First-principles data

We ran DFT-LDA on oxygen-site boron in lithium niobite (LiNbO2) (1 in 16) (remark: doubtful: the moment doesn't fit the electron count, so bands are partly filled on this k-mesh) and found that its total magnetic moment per cell is 0.517 μB and its maximum local spin moment is 0.070 μB. When tin-site aluminum (next to 3 Si and 1 Sn) in Sn5Ge7Si4 (space group #156) (1 in 15) is calculated with GGA-PBEsol (remark: doubtful), the substitutional energy is -0.05 eV. When the (110) surface of RhPt5 (space group #123) (3.9 Å film) is calculated with r²SCAN, the surface energy σ is 2.15 J/m². When the neutral carbon vacancy (site 1 of 4) in MoSi3C4 (space group #1) (32-atom cell) is calculated with GGA-PBEsol (remark: doubtful: the cells may differ in a second way, such as a distortion that only some of them made, so their differences needn't come from the stated change), the mean density of states in a window of roughly ±0.4 eV centred on E_F is 0.337 states/eV per atom. When Cd2Zn3S3Se2 (space group #44) is calculated with GGA-PBEsol, the K_0 is 66 GPa. When RhPd7 (space group #225) is calculated with optB88-vdW, the mean density of states in a window of roughly ±0.4 eV centred on E_F is 1.705 states/eV per atom. When BaSn2O3 (space group #63) is calculated with MACE-MPA-0 (machine-learned potential), the formation energy is -1.94 eV atom⁻¹. When the neutral ruthenium vacancy (site 4 of 4) in Ru6CoCuAl8 (space group #123) (32-atom cell) is calculated with N12 (remark: doubtful), the mean density of states in a window of roughly ±0.4 eV centred on E_F is 0.569 states/eV per atom. When the (0001) surface of Mn2Ga2Si (space group P-3m1) (14.9 Å film) is calculated with GGA-PBEsol, the magnetic moment per atom is 0.74 μ_B/atom. We ran r²SCAN+rVV10 on a neutral Ge vacancy in LaNi2GeN (space group C2/c) (30-atom cell) and found that its mean density of states in a window of roughly ±0.4 eV centred on E_F is 0.669 states/eV per atom. We ran DFT-LDA on Nb3V3Mo6Si4 (space group #1) and found that its mean density of states in a window of roughly ±0.4 eV centred on E_F is 0.507 states/eV per atom. When Ge2SiN4 (space group #141) is calculated with DFT-LDA, the calculated widest DOS gap near the Fermi level E_F is 1.619 eV and the calculated gap between the highest occupied and lowest unoccupied levels is 1.619 eV. We ran r²SCAN on Tl substituting for Rb in RbCu2VS4 (space group Ama2) (1 in 4) and found that its calculated widest DOS gap near the Fermi level E_F is 1.244 eV and its calculated gap between the highest occupied and lowest unoccupied levels is 1.244 eV. Experimentally, undoped RbCu2VS4 (Ama2) has a band gap of 1.45 eV (optical measurement). When the (010) surface of FeCo2B (space group #62) (6.5 Å film) is calculated with r²SCAN, the surface energy σ is 2.90 J/m². When Co2Pd2Ni5 (space group #12) is calculated with SevenNet-0 (machine-learned potential), the K_0 is 214 GPa. When L12 Ni3Fe is calculated with AM05, the mean density of states in a window of roughly ±0.4 eV centred on E_F is 0.914 states/eV per atom, the spin polarization around the Fermi energy is -61.04 % and the maximum local spin moment is 2.854 μB. Experimentally, it has an ordered moment of 2.99 μB (Cu3Au type, for Fe, ordered state).